Computed values

| formula | space group | experiment | method | shear modulus [GPa] | Young's modulus [GPa] |
|---|---|---|---|---|---|
| PdF2-type cobalt fluoride | - | CoF2 (P42/mnm): shear modulus = 39.2 GPa (single crystal, Voigt-Reuss-Hill average of measured single-crystal constants) | r²SCAN | 50 | 133 |
| Nb₄CP₃ | P6₃/mmc | - | GGA-PBEsol | 144 | 355 |
| LaRu₂RhB₂ | Cccm | - | r²SCAN | 110 | 282 |
| Cs₃Rb₅(SH)₄I₄ | P4 | - | r²SCAN+rVV10 | 9 | 23 |
| Hg₃TeI₄ | Cc | - | r²SCAN+rVV10 | 5 | 13 |
| pyrite copper ditelluride | - | - | LDA | 28 | 75 |
| SmMoO3 | Cmcm | - | r²SCAN+U | 84 | 220 |
| GdLu₃O₆ | Ibca | - | r²SCAN | 70 | 182 |